First-principles data

Bi2YLi2 (No. 164) / r2SCAN+rVV10, for the best-conducting or the mean polarisation / ħω_p of the lowest plasmon (most conductive polarisation or polarisation average) 1.44 eV
Pd3RhMg4 (No. 229) / r2SCAN / room-temperature resistivity 5.0 μΩ cm
ZnMo3Ti4 (No. 123) / r2SCAN / magnetization M 0.00 μ_B/atom
NaSi2BO6 (No. 78) / PBEsol (remark: without LO-TO splitting) / ω_max(Γ) 1170 cm⁻¹
Nb2LiNaO6 (No. 146) / r2SCAN+rVV10 / formation energy -2.79 eV atom⁻¹
rutile-type zirconium dioxide (No. 136) / r2SCAN+rVV10 / calculated band gap 4.12 eV; vs experiment: ZrO2 (P21/c): band gap = 5.5 eV
Pb2Li5 (No. 166) / r2SCAN / root-mean-square Fermi speed ⟨v_F²⟩^(1/2) 8.84 10⁵ m/s / intermediate plasma frequency ωp normalized to the smallest ωp 1.0
MoLu2Ba3O9 (No. 164) / r2SCAN / mass density 7.42 g/cc / energy relative to the most stable decomposition products -21 meV/atom / energy of cohesion 6.27 eV atom⁻¹
MgRhSb (F-43m) / linear response in PBEsol / electron-phonon coupling constant λ 0.47
SnRh2Ca (No. 225) / PBE / magnetization M 0.00 μ_B/atom
Th2FeSi3 (P6/mmm) / r2SCAN / largest atom-resolved magnetic moment 1.95 μB / net magnetization 0.00 T / magnitude of the spin polarisation of the Fermi-level density of states 0.0 % / ferromagnetic stabilization energy relative to the lowest competing magnetic order -70 meV per magnetic atom
Pb6Li5 (No. 71) / PBE / magnetization M 0.00 μ_B/atom
Li7Mn2O6F3 (P-31m) / harmonic phonons (r2SCAN+U, with PBEsol+U's Born charges) / r2SCAN+U frequency of the lowest zone-center optical mode (imaginary reported as negative) 149 cm⁻¹ / r2SCAN+U maximum zone-center phonon frequency without the nonanalytic correction 690 cm⁻¹ / r2SCAN+U frequency of the lowest cell-doubling zone-boundary phonon (imaginary modes listed as negative) 75 cm⁻¹ / r2SCAN+U most negative phonon frequency (0 if no imaginary modes) 0 cm⁻¹ / highest r2SCAN+U phonon frequency 729 cm⁻¹ / r²SCAN+U mean phonon frequency ⟨ω⟩ 390 cm⁻¹
SnRbF3 (No. 161) / r2SCAN / formation energy -2.66 eV atom⁻¹
YB5C (No. 99) / PBEsol / formation energy -0.19 eV atom⁻¹
InCdLuSe3 (No. 63) / r2SCAN+rVV10 / magnetization M 0.00 μ_B/atom
CsTlI2F4 (R-3m) / r2SCAN / mass density 5.55 g/cc / energy relative to the most stable decomposition products 132 meV/atom / energy of cohesion 2.77 eV atom⁻¹
Cs2NaAs7 (R3m) / G0W0 with spin-orbit coupling / calculated band gap 2.23 eV
RhSr2Ge (No. 129) / r2SCAN / formation energy -0.56 eV atom⁻¹
B2SO6 (Fdd2) / r2SCAN+rVV10 / mass density 2.83 g/cc / energy of cohesion 5.58 eV atom⁻¹
MgHfCdB3 (P-3m1) / r2SCAN / electron-phonon resistivity at room temperature along the direction of highest conductivity 8.56 μΩ cm / maximum-to-minimum directional resistivity ratio 12.68 / phonon-limited resistivity at 77 K from the Ziman formula (r2SCAN) 2.20 μΩ cm / phonon-limited temperature coefficient of resistivity α (r2SCAN, 300 K) 0.389 % per K / r2SCAN Drude scattering time τ at room temperature 16.8 fs / r2SCAN plasma frequency 4.85 eV
HgMg2Te3 (No. 156) / r2SCAN+rVV10 with independent particles and r2SCAN+rVV10's gap, where absorption reaches 1 per μm / photon energy at which the absorption coefficient reaches 1 μm⁻¹ 1.01 eV
AlZnIrLi (No. 216) / PBE / formation energy -0.54 eV atom⁻¹
Pd2RaAs2 (No. 123) / r2SCAN / magnetization M 0.00 μ_B/atom